EAM (force field) predicts that AgCu5 in Amm2 has a volume of 12.9 Å³ per atom.
SevenNet-l3i5 (machine-learned potential) gives the N_O defect (6-fold site) in BaPbTa2O6 in Cmmm (substituted fraction x = 1/18) a substitution energy of 2.35 eV.
HSE06 hybrid DFT gives the (11-20) surface of MgSc2O in R3m (8.0 Å film) a work function of 3.28 eV.
vdW-DF-C09 gives YRuO3 (100) in Pnma (8.7 Å thin film) (remark: doubtful) a work function of 4.37 eV.
DFT-LDA predicts that NaMg7C12 in C2/m (closely spaced dopants) (remark: doubtful) has a net spin moment of the cell of 0.310 μB and a largest spin moment on one atom of 0.049 μB.
rVV10 gives an atomically thin sheet of MgS2C2O6F6 in R-3 (1L nanosheet) a mean electron effective mass of 0.70 electron masses.
r2SCAN meta-GGA gives the Vac_Sb× defect in BaPd2SnSb in P4/nmm (30-atom supercell, referenced to the pure elements) (remark: doubtful) a formation energy of 2.22 eV.
DFT (PBEsol) predicts that a neutral Zn interstitial in MgZn3S2Se2 in P3m1 (64-atom cell) (remark: doubtful) has a net spin moment of the cell of 0.220 μB and a largest spin moment on one atom of 0.065 μB.
DFT (PBEsol) gives BiGaO3 (001) in P21/c (15.1 Å thin film) an ionization potential of 5.77 eV.
PET-OMAD-S (machine-learned potential) gives a neutral Si-on-C antisite in GeSi3C in R-3m (40-atom cell, from the pure elements) a formation energy of -1.81 eV.
HSE06 hybrid DFT predicts that CrZnSF5 in P1 has a calculated widest gap near the Fermi level of 2.939 eV, a calculated gap between filled and empty levels of 2.939 eV and a largest spin moment on one atom of 2.572 μB.
MACE-MPA-0 (machine-learned potential) gives AgAu3Sn4Sb4 in P-43m a formation energy of -0.04 eV per atom.
EV93 gives Zr4CuGa (101) in P4/mcc (6.1 Å thin film) a density of states within about 0.2 eV of the Fermi level of 1.298 states/eV per atom.
vdW-DF2 predicts that the Zr_Ti defect in TiBiAl2O6 in R3 (substituted fraction x = 1/4) has a density of states within about 0.4 eV of the Fermi level of 0.242 states/eV per atom, a spin polarisation near the Fermi level of 88.67 %, a net spin moment of the cell of 3.999 μB and a largest spin moment on one atom of 1.131 μB.
DFT (PBEsol) predicts that In6Bi2SbSe3 in C2/m has a transverse speed of sound in a polycrystal of 1.822 km/s and an elastic Debye temperature of 202.7 K.
WC gives Ca8As5P in I-4 a density of states within about 0.4 eV of the Fermi level of 0.657 states/eV per atom.
MVS predicts that the Hg_Al defect in LaZn2Al2 in I4/mmm (substituted fraction x = 1/10) has a density of states within about 0.4 eV of the Fermi level of 0.308 states/eV per atom.
HSE06 hybrid DFT predicts that B substituting for Cu (site 2 of 2) in Cu3PSe4 in Pmn21 (16.7% B) (remark: doubtful) has a calculated widest gap near the Fermi level of 0.808 eV. Experimentally, undoped Cu3PSe4 (Pmn21) has a band gap of 1.4 eV (powder, 295 K, diffuse reflectance).
DFT (PBEsol) gives Zr2AgAl (100) in I4/mmm (6.4 Å thin film) a work function of 3.78 eV.
SG4 gives a neutral Mg-on-Ca antisite in CaMgAu2 in P4/mmm (32-atom cell) a density of states within about 0.4 eV of the Fermi level of 0.382 states/eV per atom.
r2SCAN meta-GGA predicts that MgY2Sc (110) in P4mm (9.9 Å thin film) has a calculated band gap of 0.00 eV.
PET-OMat-S (machine-learned potential) gives a neutral Ge-on-Sc antisite in ScGe3 in Cmcm (32-atom cell, Ge-rich) a formation energy of 1.89 eV.
r2SCAN meta-GGA gives Ga2AlAsSe3 (010) in Cm (3.9 Å thin film) an electron affinity of 3.32 eV.
r2SCAN meta-GGA predicts that VNiGa in P-6m2 has a calculated band gap of 0.00 eV.